Simulation summary

We ran AM05 on γ-MoC [P6̄m2, No. 187] (+2% biaxial strain in the (0001) plane) and found that its volume per atom is 10.4 A^3/atom.

We ran mBEEF on CaHfF₆ [C2/m, No. 12] and found that its volume per atom is 19.3 A^3/atom.

In experiments on unstrained ZnAl2O4 (Fd-3m), the highest zone-centre phonon is 758 cm⁻¹ (single crystal, Raman). When gahnite (ZnAl₂O₄) (-1% biaxial strain in the (110) plane) is calculated with r²SCAN (remark: without LO-TO splitting), the highest phonon wavenumber at q = 0 (without LO–TO splitting) is 794 cm-1.

We ran PBEsol on SrGeSb2O8 [C2/m] and found that its incompressibility is 51 GPa.

Experiment gives ZnO (F-43m) a band gap of 3.27 eV (zinc blende). When ZnO [F-43m] is calculated with GW (G0W0@PBE), the calculated E_gap is 1.80 eV.

When RhCoP [F4̄3m, No. 216] is calculated with r²SCAN (remark: without LO-TO splitting), the highest phonon wavenumber at q = 0 (without LO–TO splitting) is 367 cm-1.

When Ca₃Sc₄O₉ [R3, No. 146] (on the lattice of Sr3Sc4O9) is calculated with r²SCAN, the min. optical phonon freq. at Γ (imag. as negative) is 81.21 cm-1, the average ε∞ is 3.941, the directionally averaged long-wavelength refractive index is 1.985 and the optical anisotropy Δn (ne − no) is 0.016.

When BeCaSnSiP₄ [I4̄, No. 82] is calculated with PET-MAD-S 1.6 (machine-learned potential) (remark: without LO-TO splitting), the highest phonon wavenumber at q = 0 (without LO–TO splitting) is 468 cm-1.

When MgCdSeS [Pmm2, No. 25] (-2.25% biaxial strain in the (001) plane) is calculated with HSE06, the min. optical phonon freq. at Γ (imag. as negative) is 29.54 cm-1.

When Mg₂H₂O₃ [P3̄m1, No. 164] (-3% uniaxial strain along [11-20], other dimensions held) is calculated with HSE06+D3 (remark: without LO-TO splitting), the highest phonon wavenumber at q = 0 (without LO–TO splitting) is 3997 cm-1.

When CaRhZn2 [R3m] is calculated with PBEsol, the elastic constant C13 is 24.27 GPa, the elastic constant C33 is 76.41 GPa, the elastic constant C44 is 13.99 GPa, the orientationally averaged unscreened plasma frequency is 4.711 eV, the basal-plane Drude plasma energy ħω_p is 5.304 eV and the Drude plasma energy ħω_p along the c axis is 3.213 eV.

We ran LDA on NaKPdC₂ [P3m1, No. 156] and found that its electron band mass is 0.29 mₑ.